Calculated properties

| compound | symmetry | case | theory | theoretical DD-RSH-CAM band gap [eV] | expt. |
|---|---|---|---|---|---|
| Ga<sub>2</sub>GeN<sub>4</sub>Zn | No. 121 | - | DD-RSH-CAM | 3.44 | Ga2GeN4Zn (alloy, P63mc): band gap 3.02 eV |
| Cs<sub>2</sub>Li<sub>4</sub>SSe<sub>2</sub> | No. 139 | - | DD-RSH-CAM | 4.38 | - |
| GaO<sub>3</sub>Tl | No. 194 | against: water | DD-RSH-CAM | 2.61 | - |
| F<sub>10</sub>K<sub>12</sub>SiTe<sub>3</sub> | No. 65 | - | DD-RSH-CAM | 4.92 | - |
| CsKLi<sub>4</sub>SSe<sub>2</sub> | No. 12 | - | DD-RSH-CAM | 4.30 | - |
| BNOSr | No. 161 | - | DD-RSH-CAM | 5.91 | - |
| Hg2InGa2AlS8 | C2 | - | DD-RSH-CAM | 3.24 | - |
| Al<sub>2</sub>BaN<sub>6</sub>Si<sub>2</sub>Sr | No. 26 | - | DD-RSH-CAM | 4.48 | - |
| Ac<sub>2</sub>GaN<sub>3</sub> | No. 15 | against: GaN | DD-RSH-CAM | 2.88 | - |
| Cs<sub>2</sub>F<sub>4</sub>Sn | No. 63 | - | DD-RSH-CAM | 4.23 | - |
| Mg<sub>9</sub>(CN<sub>2</sub>)<sub>7</sub>(OH)<sub>2</sub>F<sub>2</sub> | No. 164 | - | DD-RSH-CAM | 3.16 | - |
| BiInF8 | P-1 | - | DD-RSH-CAM | 8.11 | - |